Simulation summary

r2SCAN+rVV10 gives half-Heusler BiCePd a volume per atom of 26.5 Å^3/atom. r²SCAN predicts that Ru3V5 (#65) has a volume per atom of 13.2 Å^3/atom. r²SCAN predicts that antiperovskite Co3SnC (Pm-3m) has a volume per atom of 11.2 Å^3/atom. r²SCAN predicts that AgAu2Ca5 (#140) has a volume per atom of 28.6 Å^3/atom. r2SCAN+U gives Mg14MnO16Sr (#47) a volume per atom of 10.1 Å^3/atom. r²SCAN predicts that CaLa2Ru (#160) has a volume per atom of 35.9 Å^3/atom. r²SCAN gives Ca13In14 (#12) a volume per atom of 29.1 Å^3/atom. r²SCAN gives AgLaZn2 (#216) a volume per atom of 21.1 Å^3/atom. r²SCAN gives AlInV6 (#200) a volume per atom of 15.1 Å^3/atom. In the lab, TaRhSi (Pnma) shows a volume of 14.51 Å³/atom (diffraction). r²SCAN predicts that TaRhSi (P21/m) has a volume per atom of 14.5 Å^3/atom. r²SCAN gives AgCs2Cu2F7 (#139) a volume per atom of 16.0 Å^3/atom. r²SCAN predicts that CaIn6Rh (#123) has a volume per atom of 25.0 Å^3/atom. r²SCAN gives Hf2MgN4Zr (#74) a volume per atom of 11.5 Å^3/atom. r2SCAN+U predicts that Cl6GaIn2Np (#146) has a volume per atom of 32.7 Å^3/atom. r²SCAN predicts that Y3PtSi3 (C2/m) has a volume per atom of 20.5 Å^3/atom. r²SCAN predicts that FeGdNO (#29) has a volume per atom of 14.7 Å^3/atom. r²SCAN predicts that La13Zn2 (#2) has a volume per atom of 34.8 Å^3/atom. r²SCAN predicts that PtRhSn2Sr (#129) has a volume per atom of 22.6 Å^3/atom. In the lab, I12La6OsSr (R-3) shows a volume of 42.43 Å³/atom (diffraction). r2SCAN+rVV10 predicts that I12La6OsSr (#148) has a volume per atom of 42.2 Å^3/atom. r2SCAN+rVV10 gives BiGeKTe3 (#156) a volume per atom of 33.0 Å^3/atom. r²SCAN gives Al6Ga2Hf (#12) a volume per atom of 16.7 Å^3/atom. r2SCAN+rVV10 gives BiPtSr (#109) a volume per atom of 28.1 Å^3/atom. r²SCAN gives C3Hf2V4Zn3 (#15) a volume per atom of 12.8 Å^3/atom. r²SCAN predicts that Sr2TaIr4Ge3 (P-4m2) has a volume per atom of 19.2 Å^3/atom. r²SCAN predicts that CHf4NS2 (#164) has a volume per atom of 14.6 Å^3/atom. r²SCAN gives HfTiIn2 (P4/mmm) a volume per atom of 20.3 Å^3/atom. r²SCAN predicts that HfN4SrZr2 (#160) has a volume per atom of 13.1 Å^3/atom. r²SCAN gives Y3AgAl3Sn2 (P-62m) a volume per atom of 22.5 Å^3/atom. r2SCAN+U+rVV10 gives TlMgFe2Cl8 (P-1) a volume per atom of 24.6 Å^3/atom. r²SCAN predicts that AuBa3Sr (#221) has a volume per atom of 55.5 Å^3/atom. r2SCAN+rVV10 predicts that BaBiCa (#129) has a volume per atom of 38.7 Å^3/atom. r²SCAN gives MoTaV4 (#216) a volume per atom of 14.5 Å^3/atom.